Computed values

With r2SCAN, we obtain for interstitial B in Hf5Al3N in P63/mcm a binding energy of one added B atom of -0.39 eV, a volume that one added B atom takes up of 4.9 Å³ and a change of the cell's net moment with one B atom added of 0.00 μB. Calculations on Y2CdGe2 in P4/mbm with r2SCAN yield a formation energy of -0.82 eV/atom. Calculations on BeCdSn2As4 in I-4, No. 82 (elements: metals) with r²SCAN+rVV10 yield an energy of the cheapest swap of two unlike atoms of 0.13 eV. With r2SCAN, we obtain for the (10-11) surface of Ti6ON in P-31c a surface energy of 2.43 J/m2. With r2SCAN, we obtain for Ho8Ni16Al40C in Fmmm, No. 69 (spin polarisation off) a formation energy of -0.55 eV/atom. With r2SCAN, we obtain for a (211)-oriented CsCl-type LaIn surface a work function of 2.99 eV. Calculations on divanadium carbide in Pbcn, No. 60 with r²SCAN with the RPA's correction yield a mean energy of a set of vacancies with the RPA's correction of 3.32 eV. With r²SCAN+rVV10, we obtain for a (010)-oriented Sn3WO6 surface in C2/c, No. 15 (remark: the crystal distorts in a learned potential) a semilocal ionisation energy of 4.72 eV and a semilocal electron affinity of 3.39 eV. Calculations on a neutral vacant N site (Va_{N}) in Ca3Ga3N5 in P-1, No. 2 with r2SCAN yield a change of the net moment by a vacancy of 1 μB. Calculations on KCd11(CN2)12 in C2/m with B3LYP yield a net magnetic moment of 0.00 μB/atom. With r²SCAN+rVV10, we obtain for Hg3Cd8ReTe12 in P1, No. 1 a density of 6.48 g/cm³ and a cohesive energy of 2.36 eV/atom. Calculations on InAlSb2 in P-4m2 with r2SCAN yield a volume of 32.1 Å³/atom. With HSE06, we obtain for SrDyCuSe3 in Pnma (remark: 4f levels left out) a calculated least direct gap of 1.89 eV. Experimentally, it has a smallest direct gap of 2.14 eV (powder, optical absorption). With r2SCAN, we obtain for interstitial Fe in inverse spinel Zn2SnO4 in Imma (remark: with one Zn atom pushed out of its site, may include the filling of a band, with the framework broken) a binding energy of one added Fe atom of -3.18 eV. Calculations on Ir2NiSi in I4/mcm with r2SCAN yield a volume of 13.0 Å³/atom. With a learned potential, on slabs that it relaxed and DFT didn't, we obtain for In2(CN2)3 in R-3c, No. 167 a mean surface energy of the equilibrium shape, from slabs that a learned potential relaxed and DFT didn't of 0.59 J/m², a share of the equilibrium shape on its main form of face, from slabs that a learned potential relaxed and DFT didn't of 82 %, a flatness of the equilibrium shape, from slabs that a learned potential relaxed and DFT didn't of 1, an elongation of the equilibrium shape, from slabs that a learned potential relaxed and DFT didn't of 1.97 and a sphericity of the equilibrium shape, from slabs that a learned potential relaxed and DFT didn't of 0.796. With r2SCAN, we obtain for Na5AgGe2S7 in C2/c, No. 15 a calculated least direct gap of 2.30 eV. With r2SCAN, we obtain for ZrCu in Cm, No. 8 (remark: the magnetic order is undecided) a largest atomic moment of 0.06 μB, a magnetisation of 0.03 T and a size of the spin polarisation at Fermi level of 11 %. Calculations on Zr2SnN in P63/mmc, No. 194 with r2SCAN yield a bulk modulus of 149 GPa. With r2SCAN, we obtain for a (115)-oriented Ti2Co7 surface in Fmmm, No. 69 a surface energy of 2.46 J/m2. Calculations on 1T-NiTe2 in P-3m1 (orbitals: Ni Te) with r²SCAN+rVV10 yield a depth of a free layer's highest filled level below the vacuum's of 4.60 eV, a step in the vacuum level across a free layer of 0.00 eV, a calculated excess of a free layer's band gap over the crystal's of 0.00 eV, a net moment of a free layer of 0 μB per nm² and an exfoliation energy of 36.0 meV/Å². With r²SCAN+D4, we obtain for 3R-niobium disulfide in R3m, No. 160 a net magnetic moment of 0.00 μB/atom. Calculations on Ca2Sn2As3P in C2, No. 5 with r²SCAN+rVV10 yield a formation energy of -0.61 eV/atom. Calculations on tetragonal barium yttrium tantalate with r2SCAN (remark: no self-trapped carrier was found) yield an electron self-trapping energy of 0.00 eV.